Simulation summary

crystal & space group & system & experiment & method & result \\
\hline
monoclinic TlGeF$_2$Br & P2$_1$/m, #11 & sheet, 3-layer & - & HISS+SOC & ionization potential (IP) 6.67 eV \\
rhombohedral Hf$_2$TiNbN$_4$ (hafnium titanium niobium nitride) & R3m, #160 & (11$\bar{2}$0) facet, 7.8 Å thick & - & MACE-MPA-0 (machine-learned potential) & E$_{surf}$ 2.26 J/m² \\
Sc5Ag4In & P4/mmm & (110) surface, 7.2 Å film & - & GGA-PBEsol & density of electronic states g(E) within roughly 0.2 eV on either side of the Fermi level 1.142 states/eV per atom \\
MgSn5 & P-62m & - & - & BEEF-vdW & density of electronic states g(E) within roughly 0.2 eV on either side of the Fermi level 0.520 states/eV per atom \\
Sr2HfPbO6 & P21/c & (010) surface, 8.8 Å film & - & GGA-PBEsol & E$_{surf}$ 1.14 J/m² \\
tetragonal Cs$_2$InCl$_5$ (cesium indium chloride) & I4mm, #107 & - & - & PET-OMat-S+D3(BJ) (machine-learned potential) & Voigt–Reuss–Hill shear modulus 4.46 GPa; E$_{VRH}$ 11.77 GPa; stiffness matrix element C11 15.33 GPa; stiffness matrix element C12 7.48 GPa; stiffness matrix element C13 9.05 GPa; stiffness matrix element C33 15.73 GPa \\
HfZrTi3N5 & R3m & - & - & r²SCAN & density of electronic states g(E) within roughly 0.4 eV on either side of the Fermi level 0.380 states/eV per atom \\
B19 TiPd & Pmma, #51 & - & a = 4.55 Å (powder, X-ray diffraction, on the paper's own axes) & GGA-PBEsol & lattice parameter a 4.525 Å; b-axis lattice constant 2.759 Å; lattice constant c 4.837 Å; crystallographic density D$_x$ 8.485 g/cm³; mean NN distance 2.705 Å; minimum atomic pair distance r$_{min}$ 2.705 Å \\
trigonal ordered In$_{0.25}$Al$_{0.75}$As$_{0.5}$Sb$_{0.5}$(11$\bar{2}$0) slab & P3m1, #156 & 6.4 Å thick & - & optB88-vdW & conduction band minimum below the vacuum level 4.56 eV \\
Y5Ge3 & P63/mcm & Cr substituting for Ge, 1 in 12 & - & r²SCAN & density of electronic states g(E) within roughly 0.4 eV on either side of the Fermi level 0.592 states/eV per atom; spin polarisation in the vicinity of the Fermi level -5.23 %; largest single-site spin moment (m$_{max}$) 3.960 Bohr magnetons \\
tetragonal intermetallic RhIn$_4$ & P4/mmm, #123 & - & - & LDA & density of electronic states g(E) within roughly 0.2 eV on either side of the Fermi level 0.531 states/eV per atom \\
Ti3NbAl12 & Im-3m & - & - & r²SCAN & atomic volume 15.5 Å^3/atom \\